DFT results

| formula | symmetry | lab value | method | result |
|---|---|---|---|---|
| Ba3Y4O9 | R32 | Ba3Y4O9 (R3): band gap = 5.59 eV (powder, diffuse reflectance) | HSE06 hybrid DFT | calculated least direct gap 4.79 eV; calculated band gap with spin-orbit coupling 4.79 eV |
| monoclinic CsNaBa2Hg2Se2S2F2 | C2/m | - | HSE06 hybrid DFT | calculated least direct gap 1.93 eV |
| monoclinic Ag2ZnSiO4 | Pc | - | HSE06 hybrid DFT | calculated least direct gap 2.34 eV; calculated band gap with spin-orbit coupling 2.18 eV |
| tetragonal Ag2CuSbS4 | I-42m | - | HSE06 hybrid DFT | calculated least direct gap 0.69 eV |
| orthorhombic BeSi4O9 | Ccc2 | - | PBE0 | calculated least direct gap 8.53 eV; density 2.49 g/cm³; energy above competing phases 36 meV/atom |
| tetragonal Ta4Pt5Sn4Ge | I-4 | - | r2SCAN meta-GGA | calculated least direct gap 1.48 eV |
| GaTaW8Se3S15 | P-3m1 | - | HSE06 hybrid DFT | calculated least direct gap 1.91 eV |
| orthorhombic FeSi2 (iron disilicide) | Cmce | smallest direct gap = 0.85 eV (β) | HSE06 hybrid DFT | calculated least direct gap 1.69 eV |